HSE06 run on BaAuZn2 in R-3m, #166 finished: heat of formation = -0.39 eV atom⁻¹
HSE06 run on FeBiTe in P21/c, #14 (remark: doubtful: the cells may differ in a second way, such as a distortion that only some of them made, so their differences needn't come from the stated change) finished: calculated band-gap energy = 0.69 eV
AM05 run on ScHf2Cu3 in P4/mmm, #123, lattice parameters set to ScHf2Rh3 values finished: calculated band-gap energy = 0.00 eV
HSE06 run on MgLi2SiTe4 in I-42m, +1% uniaxial strain along [100] finished: calculated direct gap E_g,dir = 2.272 eV
r2SCAN run on Sn8PbSi in I-4, #82 finished: average volume per atom = 34.1 Å³ per atom
PET-OMAD-S (machine-learned potential) run on MgSe2 in Pnnm, #58 finished: average volume per atom = 22.7 Å³ per atom
r2SCAN+SOC run on Cu2GeSe2Te in Imm2, #44 finished: heat of formation = -0.23 eV atom⁻¹
PBEsol run on FeRhPt4 in Amm2, #38 finished: net magnetization = 0.79 μB/atom
r2SCAN+rVV10 run on Mg3Zn3Te5Se in Cm finished: calculated band-gap energy = 1.53 eV
HSE06 run on SrZn5 in P6/mmm finished: heat of formation = -0.20 eV atom⁻¹
PBEsol run on hexagonal iron monogermanide in P6/mmm, #191 finished: calculated band-gap energy = 0.00 eV [observed: band gap = 0 eV (hexagonal kagome (CoSn type), metallic, no gap)]
r2SCAN run on Mg3CdO4 in P3m1, #156 finished: hole effective mass (harmonic mean over directions) = 1.283 m₀